According to PBEsol, Li₂CuSn₂ [No. 141] has a volume of 18.4 Å³/atom.

According to SevenNet-l3i5 (machine-learned potential), Cs₃KAg₄F₁₂ [No. 89] has a volume of 18.1 Å³/atom.

At the MACE-MPA-0 (machine-learned potential) level, CaMg₂AsP [No. 65] shows a volume of 22.8 Å³/atom.

At the vdW-DF3-opt1 level, SrTl₂O₂ [No. 166] shows a volume of 20.4 Å³/atom.

According to PBEsol, NiCuZnAl [P4mm] has a volume of 12.1 Å³/atom.

At the r2SCAN level, CuPd₆AuSn₄ [No. 164] shows a volume of 16.9 Å³/atom.

In experiments on PbSnO3 (Fd-3m), the volume is 15.39 Å³/atom (diffraction). At the HSE06 level, PbSnO₃ [No. 148] (remark: doubtful: it relaxed to a cell whose proportions differ from the given one's by over 8%) shows a volume of 19.3 Å³/atom.

According to PBEsol, NpRh₂Ge₂ [No. 139] has a volume of 17.1 Å³/atom.

In the lab, La2Ni3 (Cmce) shows a volume of 19.68 Å³/atom (diffraction). At the PBEsol level, La₂Ni₃ [No. 64] shows a volume of 18.3 Å³/atom.

According to HSE06, LiCu₂TaSe₃S [No. 8] has a volume of 25.2 Å³/atom.

At the MACE-MPA-0 (machine-learned potential) level, PtCu₃ [No. 194] shows a volume of 13.0 Å³/atom.

According to HSE06, ScZrS₃ [No. 188] has a volume of 21.8 Å³/atom.